First-principles data

ordered Hg0.75Zn0.25S [Amm2], Imm2 ordering / HSE06 / E_form -0.38 eV atom⁻¹
AuSbTe [C2/c] / HISS (remark: doubtful) / orientationally averaged effective hole mass (harmonic average) 0.260 m0
alpha-gadolinium / HSE03 / magnetic moment per atom 7.82 μB/atom; vs experimental value: saturation moment per atom 7.63 μB (low-temperature saturation magnetization)
Bi2S2Se [R3m] / HSE06+D3(BJ) / me* 0.19 m0
HfTiPd2Ni2Al2 [Pmn21] / PBEsol / volume per atom 14.3 Å^3/atom
Mo2Cr3C2 [C2/m] / AM05 (remark: doubtful: it includes the strain energy of another functional's geometry) / E_form -0.13 eV atom⁻¹
Ba3SnO4 [Amm2] / SCAN / volume per atom 20.1 Å^3/atom
VSCl [C2/m], uniaxial strain ε = -1.6% along [010] / rev-vdW-DF2 / calculated Eg 0.00 eV
gadolinium aluminum garnet (Gd3Al5O12), at the lattice parameters of Gd3Ga5O12 / PBEsol / GH 90.11 GPa / VRH-averaged elastic modulus E 220.0 GPa / elastic stiffness c11 244.5 GPa / elastic stiffness c12 74.57 GPa / elastic stiffness c44 93.71 GPa / largest atomic spin magnetic moment 6.883 Bohr magnetons
MoW6 [C2/m] / GFN1-xTB (tight binding) / bulk elastic modulus 248 GPa
BaMgAg2Ta2O8 [P-3] / N12 / calculated Eg 2.60 eV
Zr5Se8Te2 [P3m1] / rMS-RPBEl / N(E) within ~0.4 eV of EF 0.217 states/eV per atom